Simulation summary

AsMgOY (P4/nmm, no. 129); r²SCAN (remark: without LO-TO splitting); highest optical phonon frequency at Γ: 470 1/cm
hexagonal BiK3 (P6_3/mmc, no. 194), 2 GPa; PET-OMAD-S+D3(BJ) (machine-learned potential) (remark: without LO-TO splitting); highest optical phonon frequency at Γ: 164 1/cm
strontium cobalt indium oxide SrCoInO6 (P-31c, no. 163); PET-OMat-S (machine-learned potential) (remark: without LO-TO splitting); highest optical phonon frequency at Γ: 562 1/cm
yttrium scandium aluminum nitride YScAl2N4 (I-4m2, no. 119); MACE-MPA-0 (machine-learned potential) (remark: without LO-TO splitting); highest optical phonon frequency at Γ: 640 1/cm
intermetallic Ir3Pt4Cu (P4/mmm, no. 123); GGA-PBEsol (remark: without LO-TO splitting); highest optical phonon frequency at Γ: 225 1/cm
Co8Ni (I4/mmm); EAM (force field) (remark: without LO-TO splitting); highest optical phonon frequency at Γ: 270 1/cm
Ta5Sb (P-62m); SevenNet-l3i5 (machine-learned potential) (remark: without LO-TO splitting); highest optical phonon frequency at Γ: 165 1/cm
cadmium oxide CdO (Fm-3m, no. 225), +0.75% uniaxial strain parallel to [001]; r²SCAN (remark: without LO-TO splitting); highest optical phonon frequency at Γ: 277 1/cm; vs experimental value: unstrained CdO (rocksalt, Fm-3m): highest zone-centre phonon = 262 cm⁻¹ (infrared measurements)
BaBi2 (Cmcm); GGA-PBEsol (remark: without LO-TO splitting); highest optical phonon frequency at Γ: 116 1/cm
AsSbSc2 (R-3m, no. 166); GGA-PBEsol (remark: without LO-TO splitting); highest optical phonon frequency at Γ: 255 1/cm
Pb5CdSe3S3 (P4/mmm); r²SCAN (remark: without LO-TO splitting); highest optical phonon frequency at Γ: 204 1/cm
magnesium zinc oxide MgZn2O3 (P3m1, no. 156), +1.2% uniaxial strain parallel to [11-20]; GGA-PBEsol (remark: without LO-TO splitting); highest optical phonon frequency at Γ: 605 1/cm